Computed values

MgZn4S5 (P3m1) | DFT (r2SCAN) | E_form: -1.11 eV atom⁻¹
Sr2CaMoO6 (P21/c) | DFT (r2SCAN) | lattice thermal conductivity along the most conductive direction at 300 K (BTE, r2SCAN): 2.62 W/m-K
CeInNi (P-62m, hexagonal) | DFT (r2SCAN) | calculated density: 8.23 g/cm^3 | E_hull (compound itself excluded from the hull): -4 meV atom⁻¹ | cohesive energy: 4.16 eV atom⁻¹ | total DOS at the Fermi energy: 1.23 per eV per atom
EuGe2-type CaSi2 | phonons alone in r2SCAN, at 300 K | conduction-electron mean free path at 300 K calculated with r2SCAN plus any correction for spin-orbit interaction: 19.0 nm | resistivity due to electron-phonon scattering at 300 K: 23.41 μΩ·cm; vs lab value: CaSi2 (6-layer polytype, R-3m): resistivity = 56 μΩ cm (single crystal, 295 K)
AuCeKS3 (Cmcm, orthorhombic) | r2SCAN+rVV10 | E_form: -1.46 eV atom⁻¹
C2HfTa (R-3m, rhombohedral) | Ziman's formula (on r2SCAN's electron-phonon coupling, with PBEsol's spin-orbit correction) | phonon-limited TCR at 300 K (r2SCAN, including any SOC correction): 0.439 % per K
Mg2Cd3Se5 (Cmc21) | hybrid DFT (HSE06) | calculated minimum direct band gap: 2.31 eV
orthorhombic BiO4Ta | r2SCAN+rVV10 | magnetic moment: 0.00 μB/atom
Ba2NpO5 (C2/c, monoclinic) | Meep, on r2SCAN with the gap of HSE06 | polarization extinction ratio (PER) of the wire grid at 248 nm: 0.9 dB | transmission of the wire grid at 248 nm: 97 %
CaO2Zn (Pmc2_1, orthorhombic) | hybrid DFT (HSE06) | low-frequency dielectric constant: 8.3
Ag2In2S5Zn (C222_1, orthorhombic) | DFT (r2SCAN) | calculated density: 4.74 g/cm^3 | E_hull (compound itself excluded from the hull): 14 meV atom⁻¹ | cohesive energy: 3.32 eV atom⁻¹
Co3Fe (Pm-3m, cubic) | DFT (r2SCAN) | E_form: -0.01 eV atom⁻¹